First-principles data

With HSE06@PBE, we obtain for a film with its surfaces parallel to the (001) planes of cesium iodide (~12 Å thick) a theoretical band gap of 4.78 eV.
Calculations on the (10-10) surface plane of CdZn2Mg3O6 (#157) (14.9 Å thick layer) with HSEsol yield a theoretical direct band gap of 3.133 eV.
Calculations on NiMo (#123) (ε_biaxial = +1.6%, strain plane (001)) with r2SCAN yield a density of states within about 0.4 eV of the Fermi energy of 0.971 states/eV per atom.
With r2SCAN, we obtain for HfZr3C4 (Pm-3m) a theoretical band gap of 0.00 eV.
Calculations on a nanosheet of Sn3S2Se4 (#146) (layer count 1) with r²SCAN+D3(BJ) yield a cleavage energy Ecl of 0.29 J m⁻².
With PET-MAD-S 1.6 (machine-learned potential), we obtain for SnSiO4 (#113) a V/N of 9.8 Å^3/atom.
Calculations on a N dopant on an O site (next to 1 Hf and 1 Zr) in ZrHfBa2O6 (#123) (doped with 16.7% nitrogen) with PBEsol yield a length of lattice vector a of 4.169 Å, a c lattice constant of 8.520 Å, a mean dopant-site bond length (CN = 2) of 2.158 Å and a per-atom volume change ΔV/V0 of 1.933 %.
As measured, NiGe (Pnma) has a volume of 13.40 Å³/atom (diffraction). Calculations on orthorhombic nickel germanide with MACE-MPA-0 (machine-learned potential) yield a V/N of 13.7 Å^3/atom.
With PBE, we obtain for a nanosheet of In2ICl a conduction band minimum below the vacuum level of 2.82 eV.
With PBE, we obtain for In2Sc2YN5 (#44) a V/N of 12.7 Å^3/atom.
With rev-vdW-DF2, we obtain for a nanosheet of Ge2Sc2Se5 (#164) (layer count 1) a ΔHf of -1.01 eV atom⁻¹.
With r2SCAN, we obtain for a C dopant on a N site (site 2 of 4) in Zr5HfN6 (#10) (substituted fraction x = 1/12) an energy of substitution of 1.35 eV.
With revPBE, we obtain for the (010) surface plane of InAl5As6 (#8) (18.3 Å thick layer) (remark: doubtful: it includes the strain energy of another functional's geometry) an E_surf of 0.64 J m⁻².
With PBE, we obtain for CdHgSSe (P3m1) (remark: doubtful) a G_Hill of 14.24 GPa, a polycrystalline Young's modulus (Hill) of 38.79 GPa, a c11 of 66.81 GPa, a c12 of 41.07 GPa, a c13 of 32.48 GPa and a c33 of 77.82 GPa.
With HSE06+D3(BJ)-ATM, we obtain for Sn3Mg4SiN8 (#156) a theoretical band gap of 0.97 eV.
With LDA, we obtain for the (001) surface plane of sodium thioarsenate (#217) (17.5 Å thick layer) a conduction band minimum below the vacuum level of 4.61 eV.